Calculated properties

Compound & Symmetry & Case & Method & Result & measured \\
\hline
MgSn$_2$ZnO$_4$ (magnesium tin zinc oxide) & Pm & - & vdW-DF & hole effective mass (harmonic mean over directions) 0.716 m0 & - \\
ordered PbS$_{0.5}$Te$_{0.5}$ & Pmm2 & (100) plane strained biaxially by -1.5% & DFT-r2SCAN & E$_{strained}$ − E$_{unstrained}$ 3.412 meV per atom; mean in-plane stress σ$_∥$ (positive = tensile) -1.123 GPa & - \\
Co2NiP2O8 & P21/c & - & PBE+U & net spin moment 0.00 Bohr magnetons per atom & - \\
eta2-AlCu & C2/m & (100) plane strained biaxially by +2.4% & PET-MAD-S 1.6 (machine-learned potential) & cell volume per atom 14.2 Å³ per atom & unstrained AlCu (C2/m): volume = 14.03 Å³/atom (diffraction) \\
WP$_2$ (tungsten diphosphide) & Cmc2$_1$ & - & DFT-r2SCAN & formation energy from the elements -0.40 eV/atom & - \\
HgZnS2 & P3m1 & at 2 GPa & DFT-PBEsol & a-axis length 3.904 Å; unit cell dimension c 6.539 Å; density 6.352 g cm⁻³; ⟨d$_{NN}$⟩ 2.355 Å; shortest S–neighbor distance in the first coordination shell 2.291 Å; longest S bond length in the first coordination shell 2.501 Å & - \\
TiTaSiGe & Pmm2 & -2% [010] uniaxial strain & DFT-r2SCAN & a-axis length 3.599 Å; b lattice parameter 7.476 Å; unit cell dimension c 4.676 Å; density 8.699 g cm⁻³; ⟨d$_{NN}$⟩ 2.581 Å; shortest Si–neighbor distance in the first coordination shell 2.538 Å & - \\
SiC (silicon carbide) & P3m1 & (0001) biaxial strain, ε$_∥$ = +1.5%, ε$_⊥$ = 0 & GFN1-xTB (tight binding) & E$_{strained}$ − E$_{unstrained}$ 8.033 meV per atom; mean in-plane stress σ$_∥$ (positive = tensile) 7.355 GPa & - \\